Computed values

AgRh2Ge (Fm-3m) by r²SCAN -> density of states within about 0.2 eV of the Fermi level 0.390 states/eV per atom, mean Fermi velocity 5.228 10⁵ m/s, shear modulus (Hill average) 25.09 GPa, Young's modulus (Hill average) 72.24 GPa, elastic constant C11 255.3 GPa, elastic constant C12 170.5 GPa
PtAu5 (P-62m) by SOGGA -> density of states within about 0.2 eV of the Fermi level 0.344 states/eV per atom
In3Te4 (R-3m) by r²SCAN -> density of states within about 0.2 eV of the Fermi level 0.192 states/eV per atom
tungsten diarsenide (WAs2) (C2/m), ε_biax = +2.4% in the (100) plane, all other strains zero by HSE -> density of states within about 0.2 eV of the Fermi level 0.252 states/eV per atom
Hf4N2AsS (P-6m2), on the lattice of Hf4C2AsS by DFT-LDA -> density of states within about 0.2 eV of the Fermi level 0.362 states/eV per atom
PdPt2Sb2 (R-3m), +2% uniaxial strain along [11-20] by WC -> density of states within about 0.2 eV of the Fermi level 0.375 states/eV per atom
AuPbSb (F-43m), on the lattice of AuSnSb by OFR2 -> density of states within about 0.2 eV of the Fermi level 0.272 states/eV per atom, mean Fermi velocity 7.080 10⁵ m/s
Cu2Pt3Ti (Cmmm) by HSE -> density of states within about 0.2 eV of the Fermi level 0.279 states/eV per atom, shear modulus (Hill average) 88.42 GPa, Young's modulus (Hill average) 232.9 GPa, Poisson's ratio (Hill average) 0.317, longitudinal speed of sound in a polycrystal 4.685 km/s, transverse speed of sound in a polycrystal 2.425 km/s
Pt7Zr2 (C2/m) by r²SCAN -> density of states within about 0.2 eV of the Fermi level 0.587 states/eV per atom
Pt4Co (I4/mmm) by GGA-PBEsol -> density of states within about 0.2 eV of the Fermi level 1.372 states/eV per atom, spin polarisation near the Fermi level -8.77 %, shear modulus (Hill average) 91.65 GPa, Young's modulus (Hill average) 247.3 GPa, elastic constant C11 461.1 GPa, elastic constant C12 159.4 GPa
IrCu5 (R32), -2.25% biaxial strain in the (10-10) plane by MGGAC -> density of states within about 0.2 eV of the Fermi level 0.406 states/eV per atom
Mn2N (Pnnm), +2% biaxial strain in the (001) plane, other dimensions held by MS2 -> density of states within about 0.2 eV of the Fermi level 0.484 states/eV per atom, spin polarisation near the Fermi level 0.45 %, largest spin moment on one atom 2.524 μB [lab value: unstrained Mn2N (orthorhombic, Pbcn): ordered moment 1.6 μB (for Mn, 120 K)]
Cu2Sb-type manganese aluminum germanide (P4/nmm), +0.5% uniaxial deformation along [100] by TASK -> density of states within about 0.2 eV of the Fermi level 0.413 states/eV per atom, spin polarisation near the Fermi level -28.65 %, largest spin moment on one atom 3.153 μB [lab value: unstrained MnAlGe (Cu2Sb type, P4/nmm): ordered moment 1.7 μB (for Mn, M(I) site)]
lanthanum manganite (LaMnO3) (Pm-3m) by r²SCAN -> density of states within about 0.2 eV of the Fermi level 0.101 states/eV per atom, spin polarisation near the Fermi level 99.71 %, largest spin moment on one atom 3.725 μB [lab value: LaMnO3 (Pnma): ordered moment 3.7 μB (for Mn)]
HfPdNiAl (P-6m2) by TM -> density of states within about 0.2 eV of the Fermi level 0.594 states/eV per atom
Ga4InAlCu2La2 (Pmm2), -0.75% isotropic strain within the (100) plane by HSE -> density of states within about 0.2 eV of the Fermi level 0.226 states/eV per atom, energy relative to the unstrained cell 1.331 meV/atom, mean in-plane stress, positive in tension -1.312 GPa
CoPd5 (P-6m2) by GGA-PBEsol -> density of states within about 0.2 eV of the Fermi level 1.405 states/eV per atom, spin polarisation near the Fermi level -42.31 %, largest spin moment on one atom 2.044 μB
epsilon-SnAg3, +2% isotropic strain within the (100) plane by HISS (remark: doubtful) -> density of states within about 0.2 eV of the Fermi level 0.235 states/eV per atom
copper(II) oxide (CuO) (Cmce), uniaxial [100] strain of +1%, laterally clamped by GGA-PBEsol -> density of states within about 0.2 eV of the Fermi level 0.774 states/eV per atom, energy relative to the unstrained cell 0.976 meV/atom, uniaxial stress, positive in tension 3.331 GPa
Ba2IrNiZn6 (R-3m), -1% uniaxial strain along [1-100] by r²SCAN -> density of states within about 0.2 eV of the Fermi level 0.286 states/eV per atom, energy relative to the unstrained cell 0.317 meV/atom, uniaxial stress, positive in tension -0.429 GPa
Mn3Pt (Pm-3m), spins up-up-down by r²SCAN -> density of states within about 0.2 eV of the Fermi level 0.614 states/eV per atom, mean Fermi velocity 3.651 10⁵ m/s, spin polarisation near the Fermi level -44.79 %, largest spin moment on one atom 4.035 μB [lab value: Mn3Pt (Pm-3m): ordered moment 3 μB (for Mn, give or take 0.3, at 77 K, by neutron diffraction, on a powder)]
Ir2MnHf (Fm-3m) by PBEsol+SOC -> density of states within about 0.2 eV of the Fermi level 0.263 states/eV per atom, largest spin moment on one atom 3.807 μB, largest orbital moment on one atom, in size 0.055 μB
Al6CuIr (P-6m2) by DFT-LDA -> density of states within about 0.2 eV of the Fermi level 0.340 states/eV per atom
RhSrBaGe (R3m), -3% isotropic strain within the (0001) plane by SCAN -> density of states within about 0.2 eV of the Fermi level 0.949 states/eV per atom